Task: estimate the r2SCAN result for LaYOs4Si4 (P4/nmm, tetragonal).
Answer: net spin moment 0.00 μB per atom

Q: What does r²SCAN+U give for CoWCl5 (R3m, rhombohedral)?
A: The ΔHf is -1.00 eV/atom.

Task: estimate the r²SCAN+rVV10 result for RbLiBr2 (Cmcm, orthorhombic).
Answer: calculated density 3.42 g/cm^3, E_hull (compound itself excluded from the hull) 1 meV atom⁻¹ and cohesive energy 3.22 eV/atom

Measurements on UO (Fm-3m) find a volume of 14.89 Å³/atom (diffraction).
Task: estimate the r2SCAN result for UO (P63/mmc, hexagonal).
Answer: atomic volume 14.9 A^3/atom